DFT results

| Compound | Symmetry | Case | Method | Remark | Result | measured |
|---|---|---|---|---|---|---|
| Ba₂MgCu | R3m | - | DFT (PBEsol) | - | wavenumber of the lowest-lying optical phonon at the Brillouin zone centre (negative if imaginary) 46.13 cm⁻¹; phonon resistivity ρ_ph perpendicular to c at T = 300 K 41.25 μΩ·cm; phonon-induced electrical resistivity in the c direction at 300 K 81.53 μΩ·cm; electron-phonon coupling parameter 0.435; electron mean free path λ (300 K) 4.463 nm | - |
| Ga2Ge | C2/m | - | HSE06 hybrid DFT | doubtful: the cells may differ in a second way, such as a distortion that only some of them made, so their differences needn't come from the stated change | E_f 0.19 eV/atom | - |
| Hg₃Zn₃SeS₃Te₂ | Cm | - | r²SCAN+D3(BJ) | - | atomic volume 25.7 Å³/atom | - |
| MgCd₃SeTe₃ | Pmm2 | uniaxially strained by +2% along [010], zero transverse strain | PBE0-1/3 | - | theoretical band gap E_g 2.85 eV | - |
| CaMg₂Ag₄ | I4/mmm | - | HSE12s | - | theoretical band gap E_g 0.00 eV | - |
| MgBiO3 | R-3 | +1% biaxial strain in the (10-10) plane | DFT (PBEsol) | - | atomic volume 13.7 Å³/atom | - |
| MnNiTe₄ | P2/m | - | r²SCAN+rVV10 | - | theoretical band gap E_g 0.00 eV | - |
| V2CGe | R3m | - | SevenNet-0 (machine-learned potential) | without LO-TO splitting | highest Γ-point phonon frequency 512 cm⁻¹ | - |
| Ca3Ag2Zn | Cmmm | - | PET-MAD-S 1.6 (machine-learned potential) | - | wavenumber of the lowest-lying optical phonon at the Brillouin zone centre (negative if imaginary) 40.93 cm⁻¹ | - |
| Zn₂ScGa₃O₈ | R3̄m | - | HSE06+BSE | - | n(589 nm) with excitonic effects 2.011 | - |
| Ca₂H₃Cl | P3̄m1 | - | r²SCAN+D3(BJ) | - | highest phonon frequency at q = 0 for the cell used in the calculation 1193 cm⁻¹ | - |
| Tl₂HSI | P4mm | - | DFT (PBEsol) | - | wavenumber of the lowest-lying optical phonon at the Brillouin zone centre (negative if imaginary) -126.9 cm⁻¹ | - |
| Sc₃Bi₂S | Immm | - | SOGGA11 | - | E_f -1.20 eV/atom | - |
| Ta3VC2 | Pm | - | N12 | - | theoretical band gap E_g 0.00 eV | - |
| L10 titanium aluminide | - | - | DFT-LDA | doubtful: it includes the strain energy of another functional's geometry | E_f -0.42 eV/atom | formation enthalpy -72.7 kJ/mol |
| Cu₃Ir₄Sn₂ | P3̄m1 | at the lattice parameters of Cu₃Ir₄Ge₂ | HISS | - | theoretical band gap E_g 0.00 eV | - |